C22F14 (P21/c) / HSE12 / calculated band gap 1.25 eV; vs measured: C22F14 (P21/c): optical gap 1.78 eV (film, spectroscopic ellipsometry)
monoclinic AlGa₃S₄Cl₄ (Cm) / G0W0+BSE / binding energy of the lowest direct exciton 0.770 eV / energy of the lowest bright exciton 4.866 eV / refractive index at 589 nm with excitons 2.008